| Crystal | Space group | Case | experiment | Method | Result |
|---|---|---|---|---|---|
| TeO2 | Fdd2, No. 43 | at 10 gigapascals | TeO2 (P41212) at ambient pressure: volume = 14.70 Å³/atom (diffraction) | DFT-PBEsol | cell volume per atom 12.9 Å³/atom |
| Sc2SeS | P63/mmc, No. 194 | - | - | r2SCAN+rVV10 | N(E) within ~0.2 eV of EF 0.371 states/eV per atom |